{"compound": "CuRuCo4Ni4", "space_group": "P2/m", "method": "optB88-vdW", "remark": "doubtful: it includes the strain energy of another functional's geometry", "energy of formation [eV/atom]": 0.08}
{"compound": "Au3NbTe4", "space_group": "P-43m", "system": "-3% biaxial strain parallel to (110)", "method": "DFT-PBEsol", "remark": "doubtful", "static permittivity": 13.3}
{"compound": "InAl3PAs3", "space_group": "Pmm2", "system": "external pressure of 4 GPa", "method": "DFT-PBEsol", "lowest optical phonon at the zone centre (negative if imaginary) [cm⁻¹]": 49.39}
{"compound": "Mg2PtAg", "space_group": "P4/mmm", "method": "SCAN+rVV10", "energy of formation [eV/atom]": -0.64}
{"compound": "VWP2", "space_group": "P-3m1", "method": "DFT-HSE06", "volume [Å³/atom]": 13.5}
{"compound": "2H delafossite YCuO2", "method": "WC", "calculated band gap [eV]": 2.68, "experiment": "YCuO2 (phase not stated): optical gap = 3.5 eV"}
{"compound": "ZnCd2Al3Bi3Se3", "space_group": "Cm", "method": "DFT-HSE06", "calculated smallest direct gap [eV]": 0.312}
{"compound": "Cu4Zn2Si2Se5S3", "space_group": "P1", "system": "[001], [100] shear strain component = +6.75%", "method": "SG4", "energy relative to the unstrained cell [meV/atom]": 7.163, "shear stress [GPa]": 1.737}
{"compound": "FeSi-type RuGe", "system": "under uniaxial strain of -0.5% in the [110] direction", "method": "DFT-HSE06", "calculated smallest direct gap [eV]": 0.722, "experiment": "unstrained RuGe (B20 cubic, P213): band gap = 0.15 eV (ceramic, electrical resistivity)"}
{"compound": "Sc4HfTiIn6", "space_group": "I4/mmm", "method": "LDA (VWN)", "calculated band gap [eV]": 0.00}
{"compound": "K2CaH3F", "space_group": "Immm", "system": "-1% biaxial strain parallel to (001)", "method": "PET-MAD-S 1.6 (machine-learned potential)", "lowest optical phonon at the zone centre (negative if imaginary) [cm⁻¹]": 60.28}
{"compound": "Ni2CuIn", "space_group": "P4/mmm", "method": "DFT-HSE06", "volume [Å³/atom]": 13.1}
{"compound": "SrMgZn2Ge2", "space_group": "P-3m1", "system": "-1.6% biaxial strain in the (0001) plane", "method": "DFT-PBEsol", "lowest optical phonon at the zone centre (negative if imaginary) [cm⁻¹]": 44.20}
{"compound": "Sr2CaMgZn2N4", "space_group": "Amm2", "method": "optB86b-vdW", "remark": "doubtful: the cell and its end members may not have kept one structure", "energy of mixing from SrCaZnN2 and SrMgZnN2 in the I4mm structure [meV/atom]": 4.258}
{"compound": "CsRbK4Te2H2", "space_group": "I4/mmm", "system": "under uniaxial strain of -4.5% in the [110] direction", "method": "DFT-PBEsol", "volume [Å³/atom]": 31.5}
{"compound": "NaTaF6", "space_group": "Fm-3m", "method": "SCAN", "calculated smallest direct gap [eV]": 7.015}
{"compound": "IrRh", "space_group": "P-6m2", "method": "r²SCAN+rVV10", "volume [Å³/atom]": 14.0}
{"compound": "CsK3Au2Bi2", "space_group": "Pm", "method": "DFT-PBEsol", "remark": "doubtful", "hole mass (harmonic mean over directions) [m_e]": 1.680}
{"compound": "Co3N", "space_group": "P6_322", "system": "-2.25% biaxial strain parallel to (11-20)", "method": "PET-OMat-S (machine-learned potential)", "volume [Å³/atom]": 9.4}
{"compound": "Gd2In2Se5S", "space_group": "Cm", "method": "r²SCAN+D3(BJ)", "bulk modulus [GPa]": 35}
{"compound": "TaNi3", "space_group": "Pm-3n", "method": "DFT (LDA)", "energy of formation [eV/atom]": -0.31}
{"compound": "TiWAl", "space_group": "Fmm2", "method": "vdW-DF", "density of states within about 0.2 eV of the Fermi level [states/eV per atom]": 0.833}
{"compound": "ordered Sc0.5In0.5N", "space_group": "Pmmn", "method": "DFT-PBEsol", "static permittivity": 42.1}
{"compound": "Na2CuSnCl6", "space_group": "R3", "method": "DFT-r2SCAN", "volume [Å³/atom]": 23.9}